When InY₃Al₂N₆ [Cm] is calculated with HSE06@PBE, the calculated smallest direct gap is 2.463 eV.
We ran PBE+U on CdMgF₄ [Cmmm] and found that its calculated smallest direct gap is 4.341 eV.
When an isolated sheet of WMoS₄ (uniaxial strain εxx = -1%, x ∥ shortest lattice vector) is calculated with HSE06@PBE, the calculated smallest direct gap is 2.417 eV.
When anatase-type zirconium(IV) oxide is calculated with BLYP, the calculated smallest direct gap is 4.072 eV. Experimentally, ZrO2 (monoclinic, P21/c) has a smallest direct gap of 5.3 eV (electron energy loss spectroscopy).
When ZnSnO₂ [P4mm] is calculated with PBE, the calculated smallest direct gap is 1.807 eV.
We ran PBE on LiNbO3 [C2/m] (+1.6% uniaxial strain along [100], other dimensions held) and found that its calculated smallest direct gap is 3.719 eV. Experiment gives unstrained LiNbO3 (R3c) a smallest direct gap of 4.12 eV (optical absorption).
We ran PBE0@PBE on Al5InAs3P3 [P1] and found that its calculated smallest direct gap is 2.911 eV.
When elemental selenium [R-3] is calculated with HSE06, the calculated smallest direct gap is 2.322 eV. When Se (P3221) is measured, the smallest direct gap is 1.95 eV (at an unstated temperature).
We ran HSE03 on normal spinel magnesium orthostannate and found that its calculated smallest direct gap is 3.437 eV.
When CdSnO2 [P4mm] (at 1 GPa) is calculated with LDA (VWN), the calculated smallest direct gap is 0.948 eV.
We ran rev-vdW-DF2 on Sn₄SSe₂Te [Pm] and found that its calculated smallest direct gap is 0.733 eV.
We ran LDA on anatase-type SnO2 [I41/amd] and found that its calculated smallest direct gap is 1.804 eV. Experiment gives SnO2 (P42/mnm) a band gap of 3.6 eV (bulk).
We ran HSEsol on Pb₂HfTiO₆ [P4/mmm] and found that its calculated smallest direct gap is 2.755 eV.
We ran B3LYP on Ba2ZrTiO6 [Pmm2] (at 6 GPa) and found that its calculated smallest direct gap is 4.431 eV.
We ran LDA on MgZnTe₂ [P3m1] and found that its calculated smallest direct gap is 1.273 eV.
When W₂Mo₂S₃Se₅ [Cm] (+2% isotropic strain within the (100) plane) is calculated with optB88-vdW, the calculated smallest direct gap is 1.155 eV.
When ScCu₂GaO₄ [P-3m1] is calculated with PBE, the calculated smallest direct gap is 1.588 eV.
We ran RPBE on Na₄Ag₄Se₂TeS [I4mm] (uniaxial strain ∥ [100]: -0.8%) and found that its calculated smallest direct gap is 0.510 eV.
We ran HSE06@PBE on W₃MoS₈ [P-6m2] (-2.25% biaxial strain parallel to (0001), zero out-of-plane strain) and found that its calculated smallest direct gap is 2.397 eV. As measured, Mo0.25W0.75S2 (alloy, P63/mmc) has an optical gap of 1.9 eV (1 layer, reflectance contrast at room temperature).
We ran HSE06@PBE on GeZrO₄ [P-4m2] and found that its calculated smallest direct gap is 2.336 eV.
When Al₆P₅As [Cm] is calculated with r2SCAN, the calculated smallest direct gap is 2.196 eV.
We ran HSE06@PBE on scheelite strontium tungsten oxide (at p = 2.5 GPa) and found that its calculated smallest direct gap is 6.345 eV.
We ran r2SCAN on beta-trisilicon tetranitride (-1.2% isotropic strain within the (0001) plane) and found that its calculated smallest direct gap is 5.067 eV. Experiment gives unstrained Si3N4 (cubic spinel, Fd-3m) a band gap of 4.8 eV (powder, soft X-ray absorption and emission spectroscopy).
When Al₂PAs [R3m] (+1% isotropic strain within the (0001) plane) is calculated with GW (G0W0@PBEsol), the calculated smallest direct gap is 2.895 eV.
We ran PBE on CaH₁₂O₆Br₂ [P321] (uniaxial strain ∥ [0001]: +1%) and found that its calculated smallest direct gap is 4.325 eV.
When HfO2 [P42/nmc] (-3.6% biaxial strain in the (100) plane) is calculated with revPBE, the calculated smallest direct gap is 4.471 eV. Measurements on unstrained HfO2 (monoclinic, P21/c) find a smallest direct gap of 5.61 eV (powder, 300 K, diffuse reflectance).
We ran PBE0 on CdSnF₆ [R-3] (+4.5% biaxial strain parallel to (0001), zero out-of-plane strain) and found that its calculated smallest direct gap is 6.579 eV.
When RbZn₄As₃ [P4/mmm] (uniaxial strain ∥ [110]: -0.8%) is calculated with HSE06, the calculated smallest direct gap is 0.715 eV. In the lab, unstrained RbZn4As3 (P4/mmm) shows a band gap of 0.58 eV (polycrystal, Arrhenius fit of intrinsic resistivity above 595 K).
We ran optB88-vdW on aluminum orthoniobate [P-4m2] (at p = 6 GPa) and found that its calculated smallest direct gap is 2.263 eV.
When Ge₉Si [I-4m2] (+1.2% [001]/[100] shear strain) is calculated with HSE06 (remark: doubtful: the step to a band edge, which was taken from another method's bands, may not hold here), the calculated smallest direct gap is 0.898 eV.
When InGa₃Al₂N₆ [P3m1] (-2.25% biaxial strain parallel to (0001), zero out-of-plane strain) is calculated with HSE06@PBE, the calculated smallest direct gap is 2.215 eV.
We ran GW (G0W0@PBEsol) on Mg₂TiGeO₆ [R3] (at the lattice parameters of Mg₂SnGeO₆) and found that its calculated smallest direct gap is 5.081 eV.